[HSE06] InScAg2Br6 (R3): calculated electronic band gap = 3.19 eV
[B3LYP] RhK2O2F (P-3m1): calculated electronic band gap = 3.50 eV
[mBEEF] Mg2Ba4Sb3As (Cm): calculated electronic band gap = 1.12 eV
[mBJ] rhombohedral NbLiO3 (R3c), at 12 GPa: calculated electronic band gap = 4.36 eV; vs measured: NbLiO3 (R3c) at ambient pressure: band gap 3.88 eV (UV absorption edge)
[HSE06] MoTi2WC4 (R3m): calculated electronic band gap = 0.00 eV
[HISS] Hf2CAs (P63/mmc): calculated electronic band gap = 0.00 eV
[HISS] PbGeP2 (I-42d): calculated electronic band gap = 0.27 eV
[HSE06] tetragonal PbTiO3 (P4mm) (remark: doubtful: it relaxed to a cell whose proportions differ from the given one's by over 8%): calculated electronic band gap = 3.16 eV
[HSE06] RhHf3 (Fm-3m): calculated electronic band gap = 0.00 eV
[PBE0-1/3] PbRhAgS4 (Imma): calculated electronic band gap = 1.91 eV
[GW (G₀W₀@PBEsol)] Al2B3N5 (R3m), at 5 GPa: calculated electronic band gap = 3.96 eV
[MS-B86bl] AlBNSb (Pmm2): calculated electronic band gap = 0.00 eV
[PBEsol] NiPtIrSi3 (R3m): calculated electronic band gap = 0.00 eV
[HSE06] Ni3Si (Pm-3m), +1% uniaxial strain along [110]: calculated electronic band gap = 0.00 eV; vs measured: unstrained Ni3Si (Pm-3m): band gap 0 eV (metallic, no gap)
[HSE06] ZnCd4S4Se (R3m), +1.2% biaxial strain in the (0001) plane: calculated electronic band gap = 2.08 eV
[HSE06] GaPSSe3 (P1), +1.5% biaxial strain in the (001) plane, other dimensions held: calculated electronic band gap = 2.68 eV
[PBEsol] GaIrSr2N (P4/mmm): calculated electronic band gap = 0.00 eV
[HISS] GeSi11 (P3m1): calculated electronic band gap = 1.17 eV
[PBEsol] PbSn2SiO8 (Cmm2), on the lattice of Sn2GeSiO8: calculated electronic band gap = 1.42 eV
[HSE06] AgCa2LiBr6 (R3), +4.5% uniaxial strain along [1-100]: calculated electronic band gap = 4.50 eV
[BLYP+D3] antifluorite SnCa2: calculated electronic band gap = 1.29 eV; vs measured: SnCa2 (PbCl2 type, Pnma): band gap 0.9 eV
[GW (G₀W₀@HSE06)] GaIn2N3 (P-3m1), -0.75% uniaxial strain along [0001]: calculated electronic band gap = 1.56 eV
[r²SCAN] double perovskite ScBa2SbO6: calculated electronic band gap = 4.11 eV; vs measured: band gap 4.2 eV (powder, diffuse reflectance)
[HISS+SOC] Au2RbPSe4 (I222): calculated electronic band gap = 2.40 eV